DFT results

vdW-DF-cx run on SnGe7 (space group P-43m), neutral Sn vacancy, 32-atom cell finished: mean density of states in a window of roughly ±0.4 eV centred on E_F = 0.255 states/eV per atom
r2SCAN run on Ga₄Na, (100) surface slab, about 8 Å thick (remark: doubtful) finished: mean density of states in a window of roughly ±0.2 eV centred on E_F = 0.367 states/eV per atom
PBE run on TaBiS₄ (space group #8), two-dimensional crystal, 2 layers (remark: doubtful: the cells may differ in a second way, such as a distortion that only some of them made, so their differences needn't come from the stated change) finished: mean density of states in a window of roughly ±0.2 eV centred on E_F = 0.313 states/eV per atom
HSE06@PBE run on Bi₃AgNa₂S₆ (space group #2), neutral Ag-on-Na antisite defect (Ag(Na)), 24-atom cell (remark: doubtful: the step to a band edge, which was taken from another method's bands, may not hold here) finished: calculated maximum bandgap in the neighbourhood of the Fermi energy = 1.579 eV, calculated E_LUMO − E_HOMO = 1.579 eV
PBEsol run on YSc3In4Al4N12 (space group P3m1) finished: atomic volume = 11 A^3/atom
PBE run on zinc blende gallium antimonide, (110) face, 13.2 Å film finished: VBM depth below vacuum = 4.5 eV; vs measured: ionisation energy = 4.91 eV ((110) face)
PBEsol run on α-Sr2VO4 (space group I4/mmm), (001) surface, 12.8 Å film (remark: doubtful: it includes the strain energy of another functional's geometry) finished: E_surf = 0.7 J m⁻²
PET-OMat-S (machine-learned potential) run on B20 manganese monosilicide, (001) face, 6.7 Å film finished: E_surf = 2.1 J m⁻²
r2SCAN run on VTaO₅ (space group #62), neutral vacancy on the O sublattice (v(O)) (site 1 of 4), 28-atom cell finished: largest displacement of a host atom = 0.337 Å
LDA+U run on Ti₂PbMgO₆ (space group #107) (remark: doubtful: it relaxed to a cell whose proportions differ from the given one's by over 8%) finished: electron effective mass = 0.83 mₑ
PBEsol run on Ga₂InAs₂Sb (space group #156), (112̄0) face, 6.3 Å film (remark: doubtful: the gap is so narrow that the bands may be crossed or inverted) finished: calculated smallest direct gap = 0.449 eV
optB88-vdW run on ordered InSb₀.₅As₀.₅ (space group #115), (100) face, 11.4 Å film (remark: doubtful: it includes the strain energy of another functional's geometry) finished: E_surf = 0.5 J m⁻²
PBEsol run on MgZn2-type Os₂Sc, Ti on the Sc site (Ti(Sc)), 1 in 12 finished: mean density of states in a window of roughly ±0.4 eV centred on E_F = 0.910 states/eV per atom
PBEsol run on carbon (space group #227), (110) face, 5.1 Å film, hydrogen-capped finished: VBM depth below vacuum = 3.5 eV
r2SCAN run on ScLaSb (space group #139), neutral vacancy on the Sb sublattice (V(Sb)), 30-atom cell, from the pure elements (remark: doubtful: it includes the strain energy of another functional's geometry) finished: formation energy = 4.5 eV
optB86b-vdW run on SnGe6Si (space group P3m1), neutral Ge-on-Sn antisite, 32-atom cell, from the pure elements (remark: doubtful: it includes the strain energy of another functional's geometry) finished: formation energy = -0.5 eV
PBE+D3 run on α-tellurium dioxide finished: calculated smallest direct gap = 3.067 eV; vs measured: smallest direct gap = 3.79 eV (alpha-TeO2 (paratellurite), powder, diffuse reflectance spectroscopy)
PBE run on CdZn2Te3 (space group P3m1), (11-20) surface, 6.7 Å film finished: mean nearest-neighbour distance = 2.666 Å, geometric slab thickness excluding atomic radii = 5.108 Å, closest atom–atom distance = 2.615 Å
PBEsol run on Mo₂WTa₂C₅ (space group #156), Bi on the W site (Bi(W)), 1 in 4 finished: substitution energy = 7.2 eV
r2SCAN run on In₃P₂As (space group #156), (112̄0) face, 8.4 Å film finished: CBM depth below vacuum = 3.9 eV
PBE run on Sn₂Na (space group #69) finished: mean density of states in a window of roughly ±0.2 eV centred on E_F = 0.420 states/eV per atom, average v_F = 9.376 10⁵ m/s
PBEsol run on MnLaSi₂ (space group #63), Gd on the La site (Gd(La)), under -1% of biaxial strain in the (010) plane, 1 in 8 finished: length of lattice vector a = 4.066 Å, b = 17.57 Å, cell length c = 3.952 Å, average distance from the impurity site to the 14 nearest atoms = 3.136 Å, change in average atomic volume = -0.569 %
PBEsol run on NiTaB₂, (001) surface slab, about 8 Å thick, with Fe for the outermost Ni finished: mean density of states in a window of roughly ±0.2 eV centred on E_F = 0.481 states/eV per atom, electron spin polarization in an energy window around E_F = 9.13 %, largest local magnetic moment (spin contribution) = 1.354 μB
RPBE run on SnPb3Se4 (space group Pm-3m), neutral Sn-on-Se antisite (next to 4 Pb and 2 Sn), 32-atom cell, from the pure elements finished: formation energy = 2.6 eV